DFT results

formula; space group; system; functional; volume [Å³/atom]; expt.
In2AuCuPt4; P4/nmm; (2,2) superlattice; SevenNet-l3i5 (machine-learned potential); 16.6; -
tetragonal germanium(IV) oxide; -; -; DFT-PBEsol; 9.5; volume 9.21 Å³/atom (diffraction)
Zr2Fe; I4/mmm; -; MS-B86bl; 18.4; Zr2Fe (I4/mcm): volume 19.01 Å³/atom (diffraction)
Al2GaInSb4; P222; -; DFT-PBEsol; 23.9; -
HgCdSe2; P-4m2; (3,3) superlattice; DFT-PBEsol; 28.6; -
zinc-blende ScN; F-43m; -; B1WC; 14.2; ScN (Fm-3m): volume 11.46 Å³/atom (diffraction)
PtSrSi2Ge; I4mm; -; HSEsol; 18.7; -
Zr2Co; I4/mmm; -; DFT (r2SCAN); 18.7; Zr2Co (I4/mcm): volume 18.62 Å³/atom (diffraction)
Y2H2ClI3; P3m1; -; MACE-MPA-0+D3(BJ) (machine-learned potential); 24.2; -
Ga2Te3; I41md; -; WC; 34.5; -
Rb2SrCaAsP; Pm; 2 + 2 superlattice; DFT (r2SCAN); 36.3; -
2H-gold; -; -; DFT (LDA); 16.9; volume 17.77 Å³/atom (diffraction)
Ta4FeCo; I422; -; DFT (r2SCAN); 15.4; -
RuFeLa2Ge2; P21/m; (2,2) superlattice; DFT (r2SCAN); 21.5; -
Cd2Ag2ScLaP4; P3m1; (2,2) superlattice; DFT-PBEsol; 20.2; -
Zr2NbVC2N2; P2/m; 2 + 2 superlattice; SevenNet-0 (machine-learned potential); 11.4; -